1. w-boron nitride in #186, (11-20) slab, 3.8 Å thick: HSE06@PBE calculated Eg^dir 4.168 eV [expt.: BN (hexagonal (h-BN), P63/mmc): smallest direct gap 6.45 eV (film, doped, 300 K, photocurrent excitation spectroscopy)]
2. CsGaTeS in #9: PET-OMat-S+D3(BJ) (machine-learned potential) G_VRH 5.89 GPa, modulus of elasticity (Hill average) 15.38 GPa, Γ-point frequency of the computational cell's topmost phonon branch 347.7 cm^-1, Poisson's ratio (Hill) 0.306, longitudinal wave velocity of the polycrystalline aggregate 2.229 km s⁻¹, transverse elastic wave velocity in the polycrystal 1.179 km s⁻¹
3. IrRu3Rh6Ni2Al12 in #42: r²SCAN formation enthalpy -1.0 eV per atom
4. PtNiGe2 in #31, (100) slab, 3.6 Å thick: GGA-PBE (remark: doubtful: it includes the strain energy of another functional's geometry) specific surface energy 0.8 J/m2
5. NiPt3Si4 in Pm: r²SCAN formation enthalpy -0.6 eV per atom
6. zirconium silicon sulfide (ZrSiS) in #129: r²SCAN unit-cell edge length a 3.557 Å, c 8.107 Å [expt.: a = 3.55, c = 8.07 Å (PbFCl type, X-ray diffraction)]
7. Hf2Ti2NbN5 in #44, (010) slab, 4.4 Å thick: GGA-PBE (remark: doubtful: it includes the strain energy of another functional's geometry) specific surface energy 1.3 J/m2
8. AgAu7Zn8 in #221: GGA-PBE density 12.91 g/cm^3, average distance from each atom to its closest neighbor 2.755 Å, unit-cell edge length a 6.371 Å, mean nearest-neighbour (NN) distance of silver for a coordination number of 8 2.767 Å, mean nearest-neighbour (NN) distance of gold for a coordination number of 8 2.757 Å
9. Na2Li2B2O5 in #1: MACE-MPA-0 (machine-learned potential) bulk modulus B0 56 GPa
10. InAlSb2 in #156, (11-20) slab, 4.5 Å thick: r²SCAN valence band maximum below the vacuum level 5.4 eV
11. Li4MgHg2Ge in #160, neutral antisite lithium on the mercury sublattice (14-fold site), 32-atom supercell, referenced to the pure elements: SevenNet-0 (machine-learned potential) formation enthalpy -0.1 eV
12. In3GaAl4P6As2 in #8: mBJ calculated energy gap 1.8 eV